Simulation summary

| Crystal | Symmetry | Case | measured | Method | Remark | Result |
|---|---|---|---|---|---|---|
| layered LiCoO2 | R-3m | - | a = 2.816, c = 14.05 Å (layered α-NaFeO2 type (HT), powder, hydrothermally synthesised, XRD), density = 5.1 g/cm³ (α-NaFeO2 type, theoretical (X-ray) density) | PBEsol | - | lattice constant a 2.815 Å; lattice constant c 13.80 Å; density 5.149 g/cm³; mean distance to the nearest neighbour 1.951 Å |
| Re3Os | Pm-3n | - | - | r2SCAN | - | bulk modulus 388 GPa |
| Mg2AgAu | P4/mmm | - | - | vdW-DF-C09 | - | density of states within about 0.4 eV of the Fermi level 0.286 states/eV per atom |
| D022 HfAl3 | I4/mmm | - | - | PBEsol | - | resistivity times mean free path, ρλ (in the basal plane) 14.98 10⁻¹⁶ Ω m²; resistivity times mean free path, ρλ (along c) 15.66 10⁻¹⁶ Ω m² |
| ordered Sn0.5Si0.5O2 | I-4 | - | - | GLLB-SC | - | mean electron mass 0.67 electron masses |
| ordered Hg0.5Zn0.5Te | P-4m2 | - | - | PBEsol | without LO-TO splitting | top optical phonon 175 cm⁻¹ |
| TiAlN | I-4m2 | - | - | PET-OMAD-S (machine-learned potential) | - | volume 12 Å³ per atom |
| gamma-CuTi-type ZrAg | - | +1.2% strain applied along the [110] axis | unstrained ZrAg (P4/nmm): volume = 19.85 Å³/atom (diffraction) | LDA | - | volume 19 Å³ per atom |
| Ta2Si | I4/mcm | at 12 GPa | - | r2SCAN | - | density of states within about 0.2 eV of the Fermi level 0.482 states/eV per atom; Drude plasma energy (mean over directions) 3.581 eV; Drude plasma energy (in the basal plane) 3.269 eV; Drude plasma energy (along c) 4.135 eV; resistivity times mean free path, ρλ (mean over directions) 17.49 10⁻¹⁶ Ω m²; resistivity times mean free path, ρλ (in the basal plane) 18.96 10⁻¹⁶ Ω m² |
| half-Heusler ScNiSb | F-43m | under biaxial strain of +0.5% in the (111) plane | unstrained ScNiSb (F-43m): band gap = 0.38 eV (Arrhenius fit of resistivity) | GW (G₀W₀@PBEsol) | - | computed band gap 0.6 eV |
| B4 magnesium selenide | - | - | - | PBE | - | volume 27 Å³ per atom |
| vanadium metal | Im-3m | under biaxial strain of +1.5% in the (110) plane | unstrained V (Im-3m): volume = 13.82 Å³/atom (diffraction) | PBE | - | volume 14 Å³ per atom |